First-principles data

crystal & symmetry & case & functional & remark & cell volume per atom [A^3/atom] & measured \\
\hline
ZnW$_2$C & R$\bar{3}$m & - & SevenNet-0 (machine-learned potential) & doubtful: it relaxed to a cell whose proportions differ from the given one's by over 8% & 13.5 & - \\
Cu3Au-type Ni$_3$Pt & - & no spin & r2SCAN meta-GGA & - & 11.7 & - \\
Si$_2$CO$_6$ & C2 & +1.5% biaxial strain in the (001) plane & r2SCAN+D3(BJ) & - & 10.4 & - \\
Pt$_7$Zr & Fm$\bar{3}$m & -3% uniaxial strain along [111] & r2SCAN meta-GGA & - & 15.7 & - \\
PdAg$_2$O$_2$ & Immm & +1% biaxial strain in the (010) plane & r2SCAN+rVV10 & - & 13.6 & unstrained PdAg2O2 (Immm): volume = 13.56 Å³/atom (diffraction) \\
V$_4$W & I4/m & +2% biaxial strain in the (001) plane & DFT (PBEsol) & - & 13.9 & - \\
Sn5SiGe6 & P3m1 & -2% biaxial strain in the (0001) plane & PET-OMAD-S (machine-learned potential) & - & 26.5 & - \\
Ag2HgSiSTe3 & Cm & - & PBE0-1/3 & - & 29.5 & - \\
ScCa$_3$NSb$_2$ & Immm & +0.5% uniaxial strain along [010] & BEEF-vdW & - & 24.9 & - \\
Mg4Pt2PdAu & R-3m & - & DFT-LDA & - & 15.4 & - \\
AlZnNb$_4$C$_2$ & P$\bar{6}$m2 & - & r2SCAN meta-GGA & - & 14.6 & - \\
Ba$_2$NaRbP$_2$ & P$\bar{4}$m2 & - & DFT (PBEsol) & - & 34.5 & - \\
Ca$_4$Sb$_2$S & I$\bar{4}$2d & +0.5% biaxial strain in the (001) plane & HSE06 hybrid DFT & - & 28.7 & - \\
Ag$_3$RhSr$_4$ & R$\bar{3}$m & - & DFT (PBEsol) & - & 26.6 & - \\
Ni$_6$PtMn$_2$ & C2/m & - & r2SCAN meta-GGA & - & 11.8 & - \\
MgZnO2 & Pm & - & DFT-LDA & - & 11.6 & - \\
Sb3Ga2N5 & I-4m2 & - & optPBE-vdW & - & 15.8 & - \\
Cs$_4$Au$_2$PBi & Amm2 & - & TPSS & - & 40.6 & - \\
Ti2Fe & I4/mmm & +1.5% biaxial strain in the (110) plane & r2SCAN meta-GGA & - & 14.3 & - \\
TaMo8 & I4/mmm & +1.5% biaxial strain in the (100) plane & EAM (force field) & - & 16.1 & - \\
HgAg$_2$Pd$_4$ & Immm & - & r2SCAN meta-GGA & - & 16.3 & - \\
SnIn$_2$Se & Amm2 & - & MACE-MPA-0 (machine-learned potential) & - & 34.8 & - \\
O3-ScNaO$_2$ & R$\bar{3}$m & - & PET-OMat-S (machine-learned potential) & - & 12.0 & volume = 11.77 Å³/atom (diffraction) \\
PbZrPI & R3m & - & r2SCAN meta-GGA & - & 29.9 & - \\
SrCuO2 & Cmcm & at 5 GPa & r2SCAN meta-GGA & - & 13.6 & - \\
C$_4$H$_8$I$_4$Sn & P$\bar{4}$2$_1$c & - & rVV10 & - & 18.4 & volume = 19.25 Å³/atom (298 K, diffraction) \\
WSi4C5 & P3m1 & - & DFT (PBEsol) & - & 10.8 & - \\
NiTaSi$_2$ & Cmcm & - & HSE06 hybrid DFT & - & 13.5 & - \\
Cu$_5$Co & P2/m & - & DFT (PBEsol) & - & 11.1 & - \\
IrLa$_2$O$_5$ & I4/m & at 7.5 GPa & DFT (PBEsol) & - & 13.7 & - \\
In3AlSb2As2 & P3m1 & - & PET-MAD-S 1.6 (machine-learned potential) & - & 30.2 & - \\
RhZnSi$_2$ & Pmmn & - & HSE06 hybrid DFT & - & 14.5 & - \\